Calculated properties

* ordered In0.2Ga0.8P0.4Sb0.6 [R3m, #160], -0.75% biaxial strain in the (0001) plane: DFT-PBEsol lattice constant a 4.166 Å, lattice constant c 51.62 Å, volumetric mass density 5.272 g/cm3, mean nearest-neighbor separation 2.482 Å, shortest In–X distance (X in the first shell) 2.550 Å, maximum first-shell bond length around indium 2.818 Å
* B1 cadmium(II) sulfide: DFT-PBEsol lattice constant a 5.406 Å, volumetric mass density 6.075 g/cm3, mean nearest-neighbor separation 2.703 Å, shortest Cd–X distance (X in the first shell) 2.703 Å, maximum first-shell bond length around cadmium 2.703 Å; vs expt.: a = 5.464 Å (powder); CdS (hexagonal, P63mc): density 4.82 g/cm³ (298 K)
* ordered PbS0.5Se0.5 [Pmm2, #25]: DFT-PBEsol lattice constant a 4.247 Å, unit-cell parameter b 6.009 Å, lattice constant c 4.248 Å, volumetric mass density 8.047 g/cm3, mean nearest-neighbor separation 2.986 Å
* bismoclite (bismuthyl chloride), +3% uniaxial strain along [110]: PBE+D3(BJ) lattice constant a 3.961 Å, lattice constant c 7.200 Å, volumetric mass density 7.662 g/cm3, mean nearest-neighbor separation 2.578 Å, shortest O–X distance (X in the first shell) 2.343 Å, maximum first-shell bond length around oxygen 2.343 Å; vs expt.: unstrained BiOCl (P4/nmm): density 7.72 g/cm³ (288 K); unstrained BiOCl (bismoclite, P4/nmm): a = 3.887, c = 7.354 Å
* MoSn2S6 [C2/m, #12], -2.4% biaxial strain in the (001) plane: rev-vdW-DF2 lattice constant a 12.72 Å, unit-cell parameter b 3.446 Å, lattice constant c 8.667 Å, volumetric mass density 4.675 g/cm3, mean nearest-neighbor separation 2.475 Å, shortest Sn–X distance (X in the first shell) 2.535 Å
* Mn3GeC [Pm-3m]: DFT-PBE lattice constant a 3.790 Å, volumetric mass density 7.611 g/cm3, mean nearest-neighbor separation 2.052 Å
* Mo6PtAl [Pm-3, #200]: DFT-PBEsol lattice constant a 4.940 Å, volumetric mass density 10.99 g/cm3, mean nearest-neighbor separation 2.510 Å, shortest Al–X distance (X in the first shell) 2.752 Å, maximum first-shell bond length around aluminum 2.752 Å
* HfSnSe4 [P4/mmm], at 1 GPa: DFT-PBE lattice constant a 4.619 Å, lattice constant c 6.980 Å, volumetric mass density 6.837 g/cm3, mean nearest-neighbor separation 2.832 Å